First-principles data

trigonal ordered W0.5Mo0.5Al5 (space group P312, No. 149) / PET-OMat-S (machine-learned potential) / C44: 110.7 GPa / Poisson's ratio (Hill): 0.214 / polycrystalline longitudinal sound velocity: 7.488 km s⁻¹ / vt (polycrystal): 4.516 km s⁻¹ / Debye temperature ΘD from the average sound velocity: 597.7 K
monoclinic Ca2TeO5 (space group C2/c, No. 15), constrained to the Pb2TeO5 lattice / HSE06@PBE / theoretical band gap Eg: 3.69 eV
rhombohedral HfTaCN (space group R3m, No. 160) / MACE-MPA-0 (machine-learned potential) / volume: 11.4 Å^3/atom
tetragonal AlIrRuTi (space group P4mm, No. 99), +3% axial strain along [001] at fixed cross-section / GGA-PBEsol (remark: without LO-TO splitting) / highest optical phonon frequency at Γ: 388 cm-1
S (space group P3221), -0.75% biaxial strain in the (0001) plane / PET-OMAD-S+D3(BJ) (machine-learned potential) (remark: without LO-TO splitting) / highest optical phonon frequency at Γ: 491 cm-1 [experiment: unstrained S (orthorhombic (rhombic), Fddd): highest zone-centre phonon = 473 cm⁻¹ (polycrystal, 300 K, Raman-active Ag internal mode, Raman scattering)]
Ag2NiGeO4 (space group Pmm2), +2% biaxial strain in the (001) plane, other dimensions held / GGA-PBEsol / mean distance to the closest neighbouring atom: 2.041 Å / min. O–1NN distance: 1.865 Å / largest O–ligand distance in the first coordination shell: 2.008 Å
SrZnOTe (space group Cmcm), on the lattice of SrNiOTe / HSEsol / theoretical band gap Eg: 0.00 eV
CdBeZn2Se2Te2 (space group Cmm2) / SevenNet-0+D3(BJ) (machine-learned potential) / bulk modulus K: 56 GPa
AgCl (space group P63/mmc) / GFN1-xTB (tight binding) / ΔE relative to the B1 phase: -11.66 meV atom⁻¹
monoclinic VWHf2O8 (space group C2/m, No. 12) / MACE-MPA-0 (machine-learned potential) (remark: without LO-TO splitting) / highest optical phonon frequency at Γ: 701 cm-1
hexagonal MoBaS3 (space group P63/mmc, No. 194), (11-20) in-plane biaxial strain of +1.6% / PW91 / DOS near EF (about ±0.2 eV): 0.390 states/eV per atom / spin polarization P close to the Fermi level: 65.78 % / largest single-site spin moment (m_max): 1.169 μB
orthorhombic Ir2RuTiO8 (space group Pmmm, No. 47) / MACE-MPA-0 (machine-learned potential) (remark: without LO-TO splitting) / highest optical phonon frequency at Γ: 674 cm-1
trigonal Pt2VS3Se3 (space group P3m1, No. 156), constrained to the SnPt2S3Se3 lattice / GGA-PBEsol / DOS near EF (about ±0.2 eV): 0.337 states/eV per atom / spin polarization P close to the Fermi level: 74.81 % / largest single-site spin moment (m_max): 1.347 μB
β-Si3N4 (space group P63/m), started as P63 / GGA-PBE / frequency of the lowest Γ-point optical mode (negative values denote imaginary frequencies): 176.8 cm-1 / relative permittivity εr (electronic contribution, averaged over directions): 4.267 [experiment: electronic permittivity = 4]
cubic AlNaCs2F6 (space group Fm-3m, No. 225), constrained to the Cs2NaFeF6 lattice / LDA / Voigt–Reuss–Hill shear modulus: 19.82 GPa / Young's modulus (Voigt–Reuss–Hill average): 51.76 GPa / C11: 58.96 GPa / C12: 37.04 GPa / C44: 29.47 GPa
orthorhombic dicobalt germanide (Co2Ge) (space group Pnma, No. 62), (010) in-plane biaxial strain of -1% / GGA-PBEsol / DOS near EF (about ±0.4 eV): 1.048 states/eV per atom / spin polarization P close to the Fermi level: -16.45 % / largest single-site spin moment (m_max): 0.529 μB / energy difference ΔE with respect to the unstrained lattice: 2.490 meV atom⁻¹ / direction-averaged in-plane stress σip (positive for tension): -3.492 GPa
rhombohedral ordered In0.75Ga0.25P (space group R3m, No. 160), (0001) in-plane biaxial strain of -1.6% / GFN1-xTB (tight binding) / volume: 24.8 Å^3/atom
trigonal ScYBi2O6 (space group P3m1, No. 156) / GGA-PBEsol / theoretical band gap Eg: 1.84 eV
tetragonal ordered InP0.5As0.5 (space group P-4m2, No. 115) / PBE0 / theoretical Eg (direct): 1.433 eV
MgCd2Zn3O6 (space group Cm) / MACE-MPA-0+D3(BJ) (machine-learned potential) / Voigt–Reuss–Hill shear modulus: 28.15 GPa / Young's modulus (Voigt–Reuss–Hill average): 78.10 GPa / Poisson's ratio (Hill): 0.387 / polycrystalline longitudinal sound velocity: 5.235 km s⁻¹ / vt (polycrystal): 2.245 km s⁻¹ / Debye temperature ΘD from the average sound velocity: 317.9 K
α-tin, (111) in-plane biaxial strain of -0.5% / RPBE / DOS near EF (about ±0.2 eV): 0.038 states/eV per atom
hexagonal VHf (space group P-6m2, No. 187) / GGA-PBEsol / volume: 17.9 Å^3/atom
trigonal tellurium (space group P3121, No. 152) / PET-OMAD-S (machine-learned potential) / volume: 31.9 Å^3/atom [experiment: volume = 33.99 Å³/atom (diffraction)]
orthorhombic VInCs4P4 (space group I222, No. 23), sheared by +4.5% between the [010] and [100] axes / r²SCAN / theoretical band gap Eg: 0.54 eV
ZrI2, sheet / HSE06@PBE / theoretical band gap Eg: 0.85 eV
rhombohedral ordered GaTe0.5Se0.5 (space group R3m, No. 160), (0001) in-plane biaxial strain of +2% / LDA / volume: 26.7 Å^3/atom
In2GaAlO6 (space group Cm) / GGA-PBEsol / effective mass of electrons: 0.21 mₑ
B1 indium nitride / GGA-PBEsol / Voigt–Reuss–Hill shear modulus: 104.8 GPa / Young's modulus (Voigt–Reuss–Hill average): 263.2 GPa / C11: 287.9 GPa / C12: 124.9 GPa / C44: 124.1 GPa
rhombohedral lanthanum gallate (space group R-3c, No. 167) / GGA-PBEsol / theoretical Eg (direct): 3.829 eV [experiment: LaGaO3 (orthorhombic perovskite, Pnma): band gap = 4.4 eV]
orthorhombic ordered GaAs0.5Sb0.5 (space group Pmm2, No. 25), ε_biax = +2% in the (001) plane, all other strains zero / CHGNet 0.3.0 (machine-learned potential) / energy difference ΔE with respect to the unstrained lattice: 5.082 meV atom⁻¹ / direction-averaged in-plane stress σip (positive for tension): 1.493 GPa
MnFeCo (space group I4mm), +1% uniaxial strain along [100] / GGA-PBEsol (remark: doubtful) / spin polarization P close to the Fermi level: 46.68 %
SnSiO4 (space group P2) / MACE-MPA-0 (machine-learned potential) / bulk modulus K: 35 GPa